perovskite MgGeO3 [Pnma] (+1.5% uniaxial strain along [001]) was studied in rigid-ion Morse (force field), where its average volume per atom equals 9.5 Å3/atom. Experiment gives unstrained MgGeO3 (C2/c) a volume of 10.88 Å³/atom (293 K, diffraction). Li3Au [Fm-3m] was studied in PET-OMat-S (machine-learned potential), where its wavenumber of the lowest-lying optical phonon at the Brillouin zone centre (negative if imaginary) equals 158.4 cm^-1. Within PBEsol, Ta2O5 [I4/mmm] (at 20 GPa) is found to have an average volume per atom of 16.0 Å3/atom. As measured, Ta2O5 (Pmmm) at ambient pressure has a volume of 12.73 Å³/atom (diffraction). CsSbO2 [C2/c] was studied in PBE, where its electron effective mass m* equals 0.95 m₀. Within r2SCAN, rhombohedral Sr3V2O8 [R-3m] (+2.4% uniaxial strain along [0001], other dimensions held) (remark: without LO-TO splitting) is found to have a top zone-centre optical mode of 878 cm^-1. Within r²SCAN+rVV10, orthorhombic WMoN2 [Imm2] (+1% uniaxial strain along [100]) (remark: doubtful: the average over energy may be far from the value at the Fermi level itself, and can even change the other way) is found to have a density of states N(E) averaged over approximately EF ± 0.2 eV of 0.412 states/eV per atom. Ti2S [P-3m1] was studied in GFN1-xTB (tight binding), where its average volume per atom equals 16.8 Å3/atom. As measured, Ti2S (Pnnm) has a volume of 14.72 Å³/atom (diffraction). Within PW91, a two-dimensional crystal of TlBr (+0.8% biaxial strain in its plane) is found to have an E_strain of 0.394 meV/atom and a mean in-plane 2D stress (positive = tensile) of 0.206 N/m.